First-principles data

formula; symmetry; system; method; remark; volume [A^3/atom]; lab value
monoclinic magnesium metagermanate; C2/m, monoclinic; -; rigid-ion Morse (force field); -; 11; MgGeO3 (C2/c): volume = 10.88 Å³/atom (293 K, diffraction)
Sn4PbGeSi2; Cm; -; BEEF-vdW; -; 32; -
Y3CuO6; P-1; -; r2SCAN; -; 13; -
cubic Ta₂WRu; Fm-3m, cubic; -; OFR2; -; 16; -
Ba3MgO4; P63/mmc; -; PET-OMat-S (machine-learned potential); -; 20; -
rhombohedral InAlPAs; R3m, rhombohedral; -; HSE06; -; 24; -
ZnSnSeO6; P312; -; SevenNet-l3i5 (machine-learned potential); -; 12; -
tetragonal HfV₂In₄; I4/mmm, tetragonal; -; r2SCAN; -; 19; -
tetragonal AuPd₂; I4/mmm, tetragonal; -; r2SCAN; -; 16; -
Pb5Si3; P-43m; -; r2SCAN; -; 33; -
tetragonal Mg₅PdIn; P4/mmm, tetragonal; -; r2SCAN; -; 21; -
monoclinic HSbS₂; C2/m, monoclinic; +0.8% biaxial strain in the (010) plane; r2SCAN+D3(BJ); -; 21; -
trigonal ZrPt₂S₂Te₄; P3m1, trigonal; -; r2SCAN+rVV10; -; 24; -
rhombohedral SrZrN₂; R-3m, rhombohedral; -; MS2; -; 15; -
rhombohedral AgTaCl₆; R-3, rhombohedral; -; BEEF-vdW; -; 27; -
rhombohedral KLiNb₂O₆; R3, rhombohedral; -; AM05; doubtful; 13; -
tetragonal RuNi₂Ge₃; P4/mmm, tetragonal; -; HISS; -; 13; -
hexagonal Ta₂MoN₃; P-62c, hexagonal; -; PBEsol; -; 11; -
hexagonal MoPd₃; P6₃/mmc, hexagonal; -; HSE06; -; 15; -
FrLuSe2; R-3m; -; SCAN+rVV10; -; 31; -
Ag3SbO4; P-43n; -1% uniaxial strain along [110]; BEEF-vdW; -; 17; -
orthorhombic RuAl₅; Pmmm, orthorhombic; -; SCAN; -; 15; -
cubic Au₆MgAl; Fm-3m, cubic; -; WC; -; 17; -
chalcopyrite magnesium silicon nitride; -; +3% biaxial strain in the (001) plane; PET-OMAD-S (machine-learned potential); -; 11; -